HISS predicts that Na₂GeBr₂Cl₂ (space group Cmmm, orthorhombic) has a computed band gap of 4.02 eV.

r2SCAN gives Zr2TiCo6Ge3 (space group Immm) a magnetic moment of 0.50 μB/atom.

HSE06 predicts that FeNi₄Ge₃ (space group P4/mmm, tetragonal) has a density of states within about 0.2 eV of the Fermi level of 0.250 states/eV per atom, a spin polarisation near the Fermi level of 3.04 % and a largest spin moment on one atom of 3.404 μB.

r2SCAN gives Sc₂Rh₆B (space group Fm3̄m, cubic) (lattice fixed to that of Ti₂Rh₆B) a resistivity at 300 K of 9.6 μΩ cm.

HSE06 gives MgCN2 (space group R-3m) (-1% uniaxial strain along [0001]) a lattice constant a of 3.280 Å, a lattice constant c of 13.96 Å, a density of 2.463 g/cm³, a mean distance to the nearest neighbour of 1.463 Å, a shortest distance from C to its first shell of neighbours of 1.220 Å and a longest distance from C to its first shell of neighbours of 1.220 Å. As measured, unstrained MgCN2 (R-3m) has a = 3.273, c = 14.128 Å (powder X-ray diffraction).

M11 predicts that CsRbCu2BrCl3 (space group Cm) has a computed smallest direct gap of 8.599 eV.

r2SCAN predicts that W₆Ge₂P (space group P6̄2m, hexagonal) has a formation energy of 0.16 eV/atom.

PBEsol gives Ti2Si3C5 (space group Imm2) a lattice constant a of 3.145 Å, a lattice constant b of 16.31 Å, a lattice constant c of 4.412 Å, a density of 3.524 g/cm³ and a mean distance to the nearest neighbour of 1.915 Å.